Simulation summary

Compound  Space group  Case  Functional  Remark  Result  experimental value
KAlSe2  I-42d  -  a fit to the RPA's screening (on r2SCAN's bands)  -  inverse screening radius 1.15 Å⁻¹  -
PbSb2O6  P-31m  -  HSE06+D3  -  heat of formation -1.44 eV atom⁻¹  -
ThIr3Sn2  P6/mmm  -  r2SCAN+rVV10  -  net spin moment 0.00 Bohr magnetons per atom  -
PaTe  Pm-3m  ISPIN = 1  r2SCAN+rVV10  -  heat of formation -0.72 eV atom⁻¹  -
TmRhAl  Pnma  -  r²SCAN  -  heat of formation -1.01 eV atom⁻¹  -
Ba2Sr(O2)3  Immm  -  HSE06  -  calculated smallest direct gap 3.98 eV  -
La3Mg2Sb3O14  Cm  -  r²SCAN  -  average volume per atom 13.1 Å3/atom  -
(1 0 0)-oriented rutile-type tantalum dioxide surface  -  -  r²SCAN  -  surface energy 1.58 J/m²  -
Ba2YFeO6  Fm-3m  -  r2SCAN+U  -  net spin moment 0.00 Bohr magnetons per atom  -
ErScOS2  P4/nmm  -  r²SCAN  4f levels left out  calculated band gap 0.24 eV  -
Rh3Ga3Ge4  Im-3m  -  r²SCAN  -  heat of formation -0.45 eV atom⁻¹  -
(0 0 1)-oriented SrRu2As2 surface  I4/mmm  another cut of the same face  PBE  -  surface energy 0.77 J/m²  -
(0001)-oriented AlB2-type ThAl2 surface  -  -  PBE  -  surface energy 1.59 J/m²  -
MgPdF6  R-3  -  r²SCAN  -  average volume per atom 12.0 Å3/atom  volume = 12.06 Å³/atom (diffraction)
(1 0 0)-oriented Cs2Cu4O3 surface  C2/m  -  r2SCAN+rVV10  -  surface energy 0.20 J/m²  -
K3GdO3  C2/m  -  r²SCAN  -  heat of formation -2.06 eV atom⁻¹  -
Au3In  Pmmn  -  r2SCAN+rVV10  -  D_calc 16.22 g/cm^3; formation energy with respect to competing phases 0 meV/atom; crystal binding energy relative to isolated atoms 3.67 eV atom⁻¹; density of states at the Fermi energy 0.31 per eV per atom  -
(3 1 1)-oriented Zr2ReNi surface  Fm-3m  -  r2SCAN+rVV10  -  vacuum work function 3.46 eV  -
(2 2 1)-oriented CsCl-type ThBi surface  -  -  PBE  -  surface energy 0.83 J/m²  -
(3 3 1)-oriented ZrPt2Zn surface  Fm-3m  -  r²SCAN  -  surface energy 1.51 J/m²  -
ThNiZnGe2  I-4m2  -  r²SCAN  -  average volume per atom 17.6 Å3/atom  -
10^20.6 cm⁻³ Nb-doped MoS2 from growth at 1100 °C and anion share 0.76  -  -  VASP (PBEsol with hybrid band edges)  -  common logarithm of the number of holes per cubic centimeter 20.60; base-10 logarithm of the equilibrium solubility in cm⁻³ 20.49; μ − μ_sat 0.0957 eV  -
Si: silicon with 2 C added and 4 Si removed, in charge state −2, structure 5bc00c  -  -  Ours   (PBEsol)  -  energy relative to the starting structure -0.65 eV  -
LiMgPO4 (lithium magnesium phosphate)  Cmcm  (0 0 1) facet  r²SCAN  -  surface energy 1.08 J/m²  -